Simulation summary

[DFT (LDA)] orthorhombic TaTiSi₂ (#65): near-Fermi-level density of states (DOS, window half-width ≈ 0.2 eV) = 0.549 states/eV per atom, avg. Fermi velocity vF = 4.372 10⁵ m/s
[DFT-PBE] PdNiSi2 (Pmn21), -3% biaxial strain in the (100) plane, other dimensions held: theoretical electronic band gap = 0.00 eV
[revPBE] tetragonal Sr₂TiRuO₆ (#123) (remark: doubtful): electron spin polarization in an energy window around EF = 20.54 %, maximum atom-resolved spin moment = 0.334 μ_B
[DFT-PBEsol] Ga2S3 (R-3c): average volume per atom = 18.2 Å3/atom [expt.: Ga2S3 (Cc): volume = 21.34 Å³/atom (294 K, diffraction)]
[DFT (LDA)] MgZnO2 (Cm), +2% biaxial strain in the (010) plane, other dimensions held: me* = 0.24 m_e
[DFT-PBE] PtPdSi2 (P21/m): average volume per atom = 15.2 Å3/atom
[DFT-r2SCAN] cubic CuCd (#221), +1.5% biaxial strain in (001), no Poisson relaxation (remark: without LO-TO splitting): highest-frequency Γ mode without LO–TO splitting = 152 cm^-1
[DFT (LDA)] tetragonal molybdenum monoarsenide (#109): near-Fermi-level density of states (DOS, window half-width ≈ 0.2 eV) = 0.733 states/eV per atom, avg. Fermi velocity vF = 3.332 10⁵ m/s